silver aluminate in P6$_3$/mmc by DFT-PBEsol => V/N 10.9 Å^3/atom [lab value: volume 11.09 Å³/atom (diffraction)]
cubic BaTiO3 in Pm-3m by DFT-HSE06 => V/N 12.6 Å^3/atom [lab value: volume 12.86 Å³/atom (diffraction)]
B20 RuGe in P213, -2% uniaxial strain along [001] by SOGGA => V/N 13.8 Å^3/atom
ZrW$_2$S$_5$Se in Cm, under 4.5 GPa pressure by GFN1-xTB (tight binding) => V/N 17.5 Å^3/atom
LaTiPt$_2$Zn in I-4m2 by DFT (LDA) => V/N 18.8 Å^3/atom
Nb$_2$VFe$_3$Ir$_3$Ni$_3$ in P-1 by DFT-PBEsol (remark: doubtful) => V/N 12.7 Å^3/atom
ZnTiPt6 in P4/mmm by r²SCAN-L => V/N 15.2 Å^3/atom
Al$_3$NP$_2$ in P6$_3$mc by DFT-r2SCAN => V/N 16.8 Å^3/atom
ordered Sn$_{0.6}$Ge$_{0.4}$ in Imm2 by AM05 => V/N 30.2 Å^3/atom
CaPdZn$_6$ in P4/mmm by MACE-MPA-0 (machine-learned potential) => V/N 18.8 Å^3/atom
MgHfIr2 in Fm-3m by PET-OMAD-S (machine-learned potential) => V/N 15.8 Å^3/atom
ScAuF$_4$ in P4/mmm by MS-PBEl => V/N 13.6 Å^3/atom
Hg$_7$S$_2$Te$_5$ in R3m by DFT-r2SCAN => V/N 32.7 Å^3/atom
CdCu$_4$ in I4/m by PET-OMAD-S (machine-learned potential) => V/N 12.9 Å^3/atom
ordered Ba$_{0.5}$Ca$_{0.5}$NiRuGe$_2$ in C222 by HSEsol => V/N 18.0 Å^3/atom
CsKTe in R-3m by DFT-PBEsol => V/N 50.3 Å^3/atom